Calculated properties

We ran hybrid DFT (HSE06) on Ag2ZnGeS2Se2 (Fmm2) and found that its computed direct band gap is 1.108 eV.
We ran HLE17 on orthorhombic BrCN (No. 59) (+0.8% (010) biaxial strain) and found that its computed direct band gap is 5.612 eV.
We ran HISS on C10H9NO2 (P21) (at 2 GPa) and found that its computed direct band gap is 4.331 eV.
We ran hybrid DFT (HSE06) on monoclinic As2CK2 (No. 12) and found that its computed direct band gap is 2.169 eV and its orientationally averaged effective hole mass (harmonic average) is 1.243 m_0.
We ran hybrid DFT (HSE06) on rhombohedral O6Sc3Y (No. 148) and found that its computed direct band gap is 5.951 eV.
When triclinic BiCuO8W2 (No. 1) is calculated with TASK, the computed direct band gap is 1.437 eV. Experiment gives BiCuO8W2 (P1) a smallest direct gap of 1.91 eV (powder, UV-visible absorption).
When tetragonal BiOS2Sb (No. 129) is calculated with r2SCAN+D3(BJ), the computed direct band gap is 0.305 eV.
When beta-tungsten disilicide (uniaxial [0001] strain of +2%, laterally clamped) is calculated with DFT (PBEsol) (remark: doubtful: the gap is so narrow that the bands may be crossed or inverted), the computed direct band gap is 0.645 eV.